Calculated properties

HfZrSi2O8 [I-4] was studied in GLLB-SC, where its theoretical VBM–CBM gap equals 7.6 eV.
silicon(IV) oxide (SiO2) [Pna2_1] was studied in PBE, where its theoretical lowest direct band-gap energy E_dir equals 5.624 eV. When SiO2 (P42/mnm) is measured, the optical gap is 8.75 eV (single crystal, 290 K, optical absorption threshold).